Formula & Symmetry & Case & experimental value & Theory & Remark & Theoretical electronic band gap [eV] \\
\hline
Li$_5$PSe & P4/mmm & using the Li$_5$PS cell parameters & - & r²SCAN0 & - & 3.10 \\
PtTe$_2$ (platinum ditelluride) & P$\bar{3}$m1 & under biaxial strain of -2% in the (0001) plane & PtTe2 (layered 1T, P-3m1): band gap 0.5 eV (monolayer, scanning tunneling spectroscopy) & DFT-LDA & doubtful: it relaxed to a cell whose proportions differ from the given one's by over 8% & 0.00 \\
Pb3GeSe4 & I4/mmm & - & - & HSE & - & 0.51 \\
Hf$_6$NO & R$\bar{3}$ & at p = 3 GPa & - & optB88-vdW & - & 0.00 \\
Ba2PbTe3 & P-3m1 & +2% biaxial strain in the (0001) plane & - & HSE & - & 2.14 \\
MgAg$_2$F$_8$ & I422 & using the MgCu$_2$F$_8$ cell parameters & - & HSE & doubtful: two programs disagree under PBEsol & 3.16 \\
C$_{14}$H$_4$Cl$_6$N$_4$ & P$\bar{1}$ & - & - & optPBE-vdW & - & 1.94 \\
Fe$_2$PtPd$_4$Ni$_5$ & Pm & under biaxial strain of +2.25% in the (001) plane & - & GGA-PBEsol & - & 0.00 \\
ZnRhSi$_2$ & P4/nmm & uniaxial strain ∥ [010]: +4.5%, transverse dimensions constant & - & mBEEF & - & 0.00 \\
Se & C2/c & +0.5% biaxial strain in the (001) plane & unstrained Se (hexagonal selenium, P3121): band gap 1.8 eV (quoted experimental value) & HSE06+D3(BJ) & - & 1.77 \\
NaAg$_3$HfTe$_4$ & P$\bar{4}$3m & - & - & HSE & - & 2.42 \\
HfSn$_2$Se$_6$ & - & two-dimensional crystal & - & HSE & - & 1.03 \\
Cd$_7$Cu & Fmmm & using the Ag$_7$Cu cell parameters & - & HSE12s & - & 0.00 \\
FeN$_3$O$_3$Br & P6$_3$mc & at p = 1 GPa & - & HSE06+D3 & - & 2.44 \\
Rb$_2$BaCd$_2$S$_4$ & C2/m & - & - & HSE & - & 2.71 \\
MoPtPdCu & F$\bar{4}$3m & using the CoPtPdCu cell parameters & - & GGA-PBEsol & - & 0.00 \\
BiNiO$_3$ (bismuth nickelate) & R3m & - & BiNiO3 (triclinic distorted perovskite, P-1): band gap 1.1 eV (powder, soft X-ray emission and absorption) & GGA-PBEsol & - & 0.00 \\
PbS$_2$ (lead(IV) sulfide) & P6$_3$mc & - & - & HSE12s & - & 0.70 \\
double perovskite strontium aluminum niobate & - & +3.6% [111] uniaxial strain & - & HSE & - & 4.45 \\
C$_4$H$_4$TlI$_3$N$_2$ & P$\bar{1}$ & uniaxial strain ∥ [010]: +1.5%, transverse dimensions constant & - & HSE06+D3(BJ) & - & 2.94 \\
triclinic magnesium pyrovanadate & - & under biaxial strain of +3% in the (001) plane & - & M06-SX & - & 4.99 \\
ScPt$_5$P & P4/mmm & - & - & HISS & - & 0.00 \\
Hf$_2$NbMo$_3$ & R$\bar{3}$m & +2% equibiaxial strain in (0001), other strain components zero & - & HSE & - & 0.00 \\
1:2 ordered perovskite barium magnesium tantalate & - & at p = 3 GPa & - & HSE & - & 4.95 \\
AuAgCu2In2 & P3m1 & - & - & DFT-LDA & - & 0.00 \\
CoPtNi$_2$Si$_4$ & I4mm & - & - & MS-B86bl & - & 0.00 \\
V$_3$Si (trivanadium silicide) & I$\bar{4}$ & using the Nb$_3$Si cell parameters & unstrained V3Si (Pm-3n): band gap 0 eV (a metal, no gap) & HSE & - & 0.00 \\
Ni$_3$Pd$_3$AgBi & Amm2 & (001)-layered antiferromagnetic order & - & HISS & - & 0.00 \\
ordered AlSb$_{0.6}$As$_{0.4}$ & C2 & - & - & HSE & - & 1.81 \\
SrFe$_2$ZrO$_6$ & P4/mmm & - & - & HSEsol & - & 0.00 \\
CrPb & P2$_1$3 & - & - & PBEsol+DMFT & not the ground state & 0.00 \\
TiMnIrSn & F$\bar{4}$3m & - & - & r²SCAN & - & 0.54 \\